With DFT-HSE06, we obtain for Ba5In4S7Te4 (Imm2, No. 44) a calculated direct band gap of 2.04 eV and a calculated E_gap with SO coupling of 1.96 eV. In experiments on it, the band gap is 2.13 eV (optical absorption edge). With DFT-HSE06, we obtain for ordered Hg0.25Zn0.75O (Pmn21, No. 31) a calculated direct band gap of 1.23 eV and a calculated E_gap with SO coupling of 1.22 eV. Calculations on BeCuGaSe3 (C2221, No. 20) with HSE06+D3 yield a calculated direct band gap of 2.35 eV, a calculated E_gap with SO coupling of 2.28 eV, a theoretical density of 5.38 g cm⁻³ and a signed distance to the hull of all other phases (positive above) of 26 meV per atom. With DFT-r2SCAN, we obtain for GaInO6Zn3 (R3m, No. 160) a calculated direct band gap of 1.55 eV. With DFT-HSE06, we obtain for HfSSe (P3m1, No. 156) a calculated direct band gap of 2.41 eV and a calculated E_gap with SO coupling of 1.15 eV. Calculations on N3SrW (C2/m, No. 12) with DFT-HSE06 yield a calculated direct band gap of 2.30 eV and a calculated E_gap with SO coupling of 2.18 eV. With DFT-HSE06, we obtain for BeGeN2 (Pna21, No. 33) a calculated direct band gap of 5.03 eV. When BeGeN2 (Pmc21) is measured, the band gap is 4.9 eV (powder, diffuse reflectance). With DFT-HSE06, we obtain for MgSbF5 (P21/c) a calculated direct band gap of 5.59 eV, a theoretical density of 4.05 g cm⁻³ and a signed distance to the hull of all other phases (positive above) of 46 meV per atom. With DFT-HSE06, we obtain for Cd2HgMgS4 (I-42m, No. 121) a calculated direct band gap of 2.21 eV. With DFT-HSE06, we obtain for Tl2HgSnTe4 (I-42m) a calculated direct band gap of 0.81 eV and a calculated E_gap with SO coupling of 0.38 eV. With DFT-HSE06, we obtain for PmAg3Te3 (R-3) (remark: 4f levels left out) a calculated direct band gap of 1.78 eV and a calculated E_gap with SO coupling of 1.49 eV. Calculations on zirconium tungstate (P213, No. 198) with DFT-HSE06 yield a calculated direct band gap of 5.28 eV. Experimentally, it has a band gap of 4.0 eV. With DFT-HSE06, we obtain for scheelite-type terbium orthovanadate (remark: 4f levels left out) a calculated direct band gap of 4.41 eV. With DFT-HSE06, we obtain for Cu6Hg3Sb4S12 (R3) a calculated direct band gap of 1.11 eV and a calculated E_gap with SO coupling of 1.09 eV. With DFT-HSE06, we obtain for samarium sesquitelluride (Immm, No. 71) (remark: 4f levels left out) a calculated direct band gap of 1.88 eV and a calculated E_gap with SO coupling of 0.82 eV. Experiment gives Sm2Te3 (Pnma) a band gap of 0.7 eV. Calculations on Ca9Ge5 (P63/m, No. 176) with DFT-HSE06 yield a calculated direct band gap of 0.55 eV. Calculations on Ga2La4O9 cuspidine with DFT-HSE06 yield a calculated direct band gap of 5.33 eV. Calculations on BaNa2O6Si2 (P21, No. 4) with DFT-HSE06 yield a calculated direct band gap of 6.07 eV. With DFT-HSE06, we obtain for CaNaO4V (Cmcm, No. 63) a calculated direct band gap of 5.34 eV. With DFT-HSE06, we obtain for Lu3O7Sb (Cmcm, No. 63) a calculated direct band gap of 4.87 eV and a calculated E_gap with SO coupling of 4.57 eV. With DFT-HSE06, we obtain for CuCdGaS3 (Cc) a calculated direct band gap of 1.66 eV. With DFT-HSE06, we obtain for Ba2Hf7O16 (R-3, No. 148) a calculated direct band gap of 5.94 eV, a calculated E_gap with SO coupling of 5.73 eV, a theoretical density of 9.15 g cm⁻³ and a signed distance to the hull of all other phases (positive above) of 38 meV per atom. With DFT-HSE06, we obtain for ordered Mg0.75Zn0.25Te (I-42m, No. 121) a calculated direct band gap of 3.00 eV and a calculated E_gap with SO coupling of 2.71 eV. Calculations on Al4O15Sr6Y2 (C2, No. 5) with DFT-HSE06 yield a calculated direct band gap of 5.80 eV and a calculated E_gap with SO coupling of 5.72 eV.